Al1 La2 Mn1 O6 in R3̄
functional: PBEsol
net magnetization: 0.40 Bohr magnetons per atom

Al3 Ga5 Se5 Te3 in P3m1, under +1.2% shear between [112̄0] and [11̄00]
functional: r²SCAN+D3(BJ)
average distance from each atom to its closest neighbor: 2.492 angstrom
shortest Ga nearest-neighbour distance: 2.414 angstrom
longest Ga–neighbour distance in the first coordination sphere: 2.612 angstrom

Al3 As7 B2 In2 in R3m, biaxially strained by -3% in the (0001) plane, cell otherwise fixed
functional: LDA
calculated VBM–CBM gap: 0.00 eV

Al1 C2 Fe6 Sn1 in Fm3̄m
functional: PBEsol
bulk modulus K: 261 GPa

Nb1 Se2 Sn2 Te4 in P3m1
functional: HSE06+D3(BJ)
remark: doubtful: it includes the strain energy of another functional's geometry
E_f: -0.30 eV atom⁻¹

Ti3Au3Zn3Al2Ga in P-1, P-1 order with 56% unlike pairs
functional: HSE06
density of states within about 0.4 eV of the Fermi energy: 0.442 states/eV per atom

SrIrPdO6 in P312
functional: r²SCAN
remark: doubtful
E_f: -1.28 eV atom⁻¹

silicon monophosphide (SiP) in C2/m
functional: HSE06+D3(BJ)
calculated VBM–CBM gap: 1.63 eV
lab value: SiP (Cmc21): band gap 1.71 eV

Hf1 Ni2 Si2 Ti1 in R3m
functional: PBEsol
remark: doubtful
directional harmonic mean hole mass ⟨1/m_h*⟩⁻¹: 0.930 m_0

C₄H₆I₂N₂Zn in Cmcm, under 2 GPa pressure
functional: GLLB-SC
remark: doubtful
directional harmonic mean hole mass ⟨1/m_h*⟩⁻¹: 0.835 m_0

As1 Cu3 S4 in P4̄3m, +1% isotropic strain within the (111) plane
functional: r²SCAN
density of states within about 0.2 eV of the Fermi energy: 0.290 states/eV per atom
E_strained − E_unstrained: 1.493 meV/atom
average in-plane stress (tensile positive): 1.447 GPa

CdPb3Se4 in I-42m
functional: B3PW91
average volume per atom: 37.5 Å³ per atom